First-principles data

Q: What does DFT-PBEsol give for CaMnFeSi2 [I-4m2]?
A: The magnetization M is 0.58 μB per atom.

Q: What does N12 give for an Ir-on-Sr substitution in cubic SrTiO$_{3}$ (1 in every 8 substituted) (remark: doubtful: it includes the strain energy of another functional's geometry)?
A: The energy of substitution is 11.30 eV.

Q: What does PBEsol+DMFT give for Cu substituting for Mo in D019 MoCo3 [P63/mmc] (25% Cu)?
A: The largest long-lived d-shell local moment in the paramagnetic state is 0.469 Bohr magnetons and the largest instantaneous d-electron local moment is 1.770 Bohr magnetons.

Q: What does PBEsol+U give for a Cu-on-Al substitution in rhombohedral BiAlO$_{3}$ [R3c] (1 in every 8 substituted)?
A: The theoretical largest spacing between adjacent energy levels near the Fermi level is 2.026 eV and the theoretical ε(lowest unoccupied) − ε(highest occupied) is 0.758 eV.

Task: estimate the r2SCAN+SOC result for Pd$_{8}$ZnIn$_{2}$ [C2/m].
Answer: electronic density of states near the Fermi level (within about 0.4 eV) 0.433 states/eV per atom

Task: estimate the hybrid DFT (HSE06) result for CaSiF6 [#225].
Answer: theoretical largest spacing between adjacent energy levels near the Fermi level 9.716 eV and theoretical ε(lowest unoccupied) − ε(highest occupied) 9.716 eV

Q: What does SOGGA give for Sr$_{2}$NiH$_{5}$ (100) [I4mm] (10.3 Å thick film)?
A: The work function φ is 2.24 eV.

Task: estimate the DFT (r2SCAN) result for double perovskite Sc$_{2}$MnNiO$_{6}$ (010) (10.7 Å thick film) (remark: not the ground state).
Answer: magnetization M 0.50 μB per atom

Task: estimate the r2SCAN+D4 result for Se substituting for Cl in Rb2AuCl [R-3m] (1 in 7).
Answer: energy of substitution 3.32 eV

Task: estimate the hybrid DFT (HSE06) result for MgAgCl3 [P-31m].
Answer: theoretical largest spacing between adjacent energy levels near the Fermi level 4.652 eV and theoretical ε(lowest unoccupied) − ε(highest occupied) 4.652 eV

Q: What does r2SCAN+D3(BJ)-ATM give for a neutral B interstitial in TiCu2Ge [P4/mmm] (32-atom cell, from the pure elements)?
A: The defect formation enthalpy ΔH$_{f}$ is 0.49 eV.

Q: What does DFT (LDA) give for a Sb-on-Nb substitution in WC-type NbN [P$\bar{6}$m2] (1 in every 18 substituted) (remark: doubtful: it includes the strain energy of another functional's geometry)?
A: The energy of substitution is 5.37 eV.

Q: What does optB88-vdW give for a sheet of Cu2Sb2S5 [C2/m] (1 layer) (remark: doubtful: it includes the strain energy of another functional's geometry)?
A: The ΔH$_{f}$ is -0.19 eV/atom.

Task: estimate the r2SCAN50 result for an In-on-Nb substitution in fergusonite LaNbO$_{4}$ [C2/c] (1 in every 4 substituted) (remark: doubtful).
Answer: theoretical largest spacing between adjacent energy levels near the Fermi level 6.174 eV
Experiment gives undoped LaNbO4 (monoclinic fergusonite, C2/c) a band gap of 4.35 eV (powder, UV-vis diffuse reflectance).

Q: What does PET-OMAD-S (machine-learned potential) give for Mg$_{2}$Sc$_{2}$Zr [I4/mmm]?
A: The min. optical phonon freq. at Γ (imag. as negative) is 107.9 1/cm.

Q: What does optB86b-vdW give for Ir2Pt [I4/mmm]?
A: The electronic density of states near the Fermi level (within about 0.2 eV) is 1.242 states/eV per atom and the average electron speed at the Fermi level is 4.756 10⁵ m/s.